{"compound": "AsSAt", "space_group": "P2_1/m, #11", "method": "HSE06", "calculated E_gap [eV]": 1.7}
{"compound": "RhIn2", "space_group": "I4/mcm", "method": "M06-SX", "calculated E_gap [eV]": 0.0}
{"compound": "WMoS2Se2", "space_group": "P-6m2", "method": "rVV10", "calculated E_gap [eV]": 0.8, "expt.": "WMoS2Se2 (alloy, P63/mmc): optical gap 1.74 eV (nanostructure, UV-Vis absorbance)"}
{"compound": "Lu5N4", "space_group": "R-3m, #166", "method": "LDA", "calculated E_gap [eV]": 0.0}
{"compound": "2H-WSe2", "space_group": "P63/mmc", "system": "+3% uniaxial strain along [11-20], other dimensions held", "method": "HSE06+D3(BJ)", "calculated E_gap [eV]": 1.4, "expt.": "WSe2 (P63/mmc): band gap 1.2 eV (n-type)"}
{"compound": "RbTaF6 (rubidium hexafluorotantalate(V))", "space_group": "Fm-3m, #225", "system": "+3% [111] uniaxial strain, lateral dimensions fixed", "method": "GW (G₀W₀@r²SCAN)", "calculated E_gap [eV]": 11.4}
{"compound": "ordered InP0.8Sb0.2", "space_group": "Cm, #8", "method": "HSEsol", "calculated E_gap [eV]": 0.8}
{"compound": "LaTaO4 (lanthanum orthotantalate)", "space_group": "P4/nbm, #125", "method": "rev-vdW-DF2", "calculated E_gap [eV]": 4.3}
{"compound": "AlLuCdSe3Te", "space_group": "P1, #1", "method": "HSE06", "calculated E_gap [eV]": 2.4}
{"compound": "NiHfSrAs2", "space_group": "I-4m2, #119", "method": "r2SCAN", "remark": "doubtful: the gap is so narrow that the bands may be crossed or inverted", "calculated E_gap [eV]": 0.1}
{"compound": "rock salt barium monotelluride", "space_group": "Fm-3m, #225", "method": "B1WC", "calculated E_gap [eV]": 2.4}
{"compound": "BSi2As", "space_group": "I-42d", "system": "at 4.5 GPa", "method": "r2SCAN", "calculated E_gap [eV]": 0.2}
{"compound": "Cd2GeO4 (cadmium orthogermanate)", "space_group": "I-42m, #121", "method": "B1WC", "calculated E_gap [eV]": 2.9, "expt.": "Cd2GeO4 (Pnma): band gap 3.15 eV (powder, photoelectrolysis spectra)"}
{"compound": "Ga2PtRh3", "space_group": "P2/m, #10", "method": "PBEsol+DMFT", "calculated E_gap [eV]": 0.0}
{"compound": "Sr2Ba2P2O", "space_group": "I4/mmm, #139", "system": "+2% biaxial (001) strain at constant perpendicular cell length", "method": "evGW0@r²SCAN", "calculated E_gap [eV]": 1.5}
{"compound": "CoK2F2Br2", "space_group": "C2/m, #12", "method": "HSE06", "remark": "doubtful: two programs disagree under PBEsol", "calculated E_gap [eV]": 4.7}
{"compound": "ordered GaAs0.5Sb0.5", "space_group": "P3m1, #156", "method": "HISS", "calculated E_gap [eV]": 0.6, "expt.": "GaAs0.5Sb0.5 (alloy, F-43m): band gap 0.81 eV"}
{"compound": "CdTi3", "space_group": "P6_3/mmc, #194", "method": "r2SCAN", "calculated E_gap [eV]": 0.0}
{"compound": "rock-salt CsF", "space_group": "Fm-3m", "system": "+0.75% biaxial strain in the (001) plane", "method": "HSE06@PBE", "calculated E_gap [eV]": 7.3, "expt.": "unstrained CsF (rocksalt, Fm-3m): band gap 9.9 eV"}
{"compound": "ordered Zr0.5Ti0.5O2", "space_group": "C2, #5", "system": "+1.5% isotropic strain within the (001) plane", "method": "DD-PBE0", "calculated E_gap [eV]": 4.6, "expt.": "unstrained Zr0.5Ti0.5O2 (alloy, Pbcn): band gap 3.65 eV (diffuse reflectance at room temperature)"}
{"compound": "In2LuTe2S2", "space_group": "Cm, #8", "method": "HISS", "calculated E_gap [eV]": 0.0}
{"compound": "Al4Li3Sr2Si", "space_group": "P-4m2, #115", "method": "HSE06", "calculated E_gap [eV]": 0.0}
{"compound": "Hg3Se2Te", "space_group": "Pmm2, #25", "method": "LDA", "calculated E_gap [eV]": 0.0}
{"compound": "Al3Ag4", "space_group": "Immm, #71", "system": "-2% isotropic strain within the (001) plane", "method": "PBEsol", "calculated E_gap [eV]": 0.0}
{"compound": "NiAs-type titanium monosulphide", "system": "[1-100] axis strained uniaxially by -1.2%", "method": "r²SCAN+rVV10", "calculated E_gap [eV]": 0.0}
{"compound": "BaGeAs2O8", "space_group": "C2/m", "system": "+1% biaxial strain in the (001) plane, other dimensions held", "method": "HSE06", "calculated E_gap [eV]": 5.0}
{"compound": "Cd2MgS3", "space_group": "I-4m2, #119", "system": "[001] axis strained uniaxially by +1.5%", "method": "TASK", "calculated E_gap [eV]": 3.3}
{"compound": "Mg2CaH6", "space_group": "P4/mmm, #123", "method": "HSE06", "calculated E_gap [eV]": 3.4}
{"compound": "Nb2TaP5", "space_group": "Cmc2_1, #36", "method": "TASK", "calculated E_gap [eV]": 0.0}
{"compound": "PtAuIn", "space_group": "Imma", "method": "LDA (VWN)", "calculated E_gap [eV]": 0.0}
{"compound": "AlB2N3", "space_group": "Imm2, #44", "system": "[010] axis strained uniaxially by -1%", "method": "HSEsol", "calculated E_gap [eV]": 4.3}
{"compound": "PbThNa2SeS3", "space_group": "Pm, #6", "method": "r²SCAN+SOC", "calculated E_gap [eV]": 2.0}